First-principles data

orthorhombic NiLa<sub>2</sub>O<sub>4</sub> in Cmce, #64 by r²SCAN+U → lowest zone-centre optical mode frequency 65 1/cm
orthorhombic W<sub>7</sub>NbRh<sub>16</sub>O<sub>48</sub> in Fmmm, #69 by r²SCAN → atomic volume 10.8 Å³ per atom
HfNiRh2 in P4/mmm by r²SCAN → ρ 12.83 g/cm3, decomposition energy (negative if stable) 1 meV/atom, D(E<sub>F</sub>) 0.75 per eV per atom
tetragonal Ca<sub>2</sub>SiB<sub>2</sub>O<sub>7</sub> in P-42<sub>1</sub>m, #113 by r²SCAN → Wulff shape elongation 1.01, particle flatness (Wulff model) 1, surface area fraction of the dominant form on the equilibrium crystal shape 66 %, average surface energy γ<sub>avg</sub> of the Wulff particle 0.911 J/m², formation energy ΔE<sub>f</sub> for a 5 nm crystallite -3.002 eV per atom, degree of sphericity of the equilibrium crystal habit 0.90
Ca3V5O12 in R-3c by r²SCAN+U → enthalpy of formation -2.85 eV per atom
monoclinic Ni<sub>5</sub>Co<sub>5</sub>Fe<sub>2</sub> in C2/m, #12 by r²SCAN → bulk modulus K 209 GPa
tetragonal In<sub>3</sub>ZnPd<sub>4</sub> in P4/mmm, #123 by r²SCAN → atomic volume 16.6 Å³ per atom
KGd(CO3)2 in Pmc21 by r²SCAN → modulus of elasticity in shear 30 GPa, modulus of elasticity in tension 77 GPa
NaCl-type scandium phosphide by r²SCAN → Wulff shape elongation 1, particle flatness (Wulff model) 1, surface area fraction of the dominant form on the equilibrium crystal shape 100 %, average surface energy γ<sub>avg</sub> of the Wulff particle 0.84 J/m², formation energy ΔE<sub>f</sub> for a 5 nm crystallite -1.547 eV per atom
trigonal In<sub>2</sub>Mg<sub>2</sub>S<sub>5</sub> in P-3m1, #164 by r²SCAN+rVV10 → bulk modulus K 43 GPa
AgGaV2O7 in P-1 by r²SCAN+U → modulus of elasticity in shear 40 GPa, modulus of elasticity in tension 105 GPa
rhombohedral RuMg<sub>3</sub>O<sub>6</sub> in R-3, #148, (21-31) slab by r²SCAN → surface energy γ 1.02 J/m²
rhombohedral In<sub>16</sub>Sc<sub>15</sub>AsO<sub>48</sub> in R3, #146 by r²SCANh → enthalpy of formation -2.74 eV per atom
Sb4Te3Se3 in Cm by evGW0 → theoretical E<sub>g</sub> 0.33 eV; vs observed: Sb2Se1.5Te1.5 (alloy): optical gap 0.09 eV (optical properties)
cubic Re<sub>2</sub>NbTi in Fm-3m, #225, (1 1 0) slab by r²SCAN → surface energy γ 3.15 J/m²
orthorhombic RhDySi in Pnma, #62 by r²SCAN → modulus of elasticity in shear 65 GPa, modulus of elasticity in tension 168 GPa
monoclinic Ba(BrO<sub>3</sub>)<sub>2</sub>·H<sub>2</sub>O in C2/c, #15, (2 0 -1) slab by DD-RSH-CAM, as a correction to r²SCAN+rVV10 (remark: about 0.3 eV less on a face of like energy) → ionization energy (IE) calculated with the DD-RSH-CAM hybrid functional 9.77 eV, electron affinity χ calculated with DD-RSH-CAM 1.42 eV
cubic GaCo<sub>4</sub>Mn<sub>3</sub> in Im-3m, #229, (3 1 0) slab by r²SCAN → surface energy γ 2.14 J/m²
Mg32Rh31PbSi32 in Cm by PBEsol → ρ 5.72 g/cm3, decomposition energy (negative if stable) 17 meV/atom, D(E<sub>F</sub>) 0.36 per eV per atom
trigonal Zr<sub>2</sub>O in P-31m, #162, (0001) slab by r²SCAN+rVV10 → surface energy γ 1.94 J/m²
WC-type ZrS in P-6m2, (11-20) surface by r²SCAN+rVV10 → surface energy γ 2.09 J/m²
Na2B2Se7 in C2/c by HSE06 → theoretical E<sub>g</sub> 2.48 eV
CdI2-type magnesium iodide in P-3m1, #164 by a hybrid's calculation of manganese's light (HSE06 ΔSCF on r²SCAN+U's structure, scaled to measurement) → emission energy E<sub>em</sub> of Mn²⁺ 1.876 eV
Hg2Sb3Cl in C2/c by DD-r²SCANH with spin-orbit coupling → DD-r²SCANH direct–fundamental gap difference E<sub>g</sub>,dir − E<sub>g</sub> 0.30 eV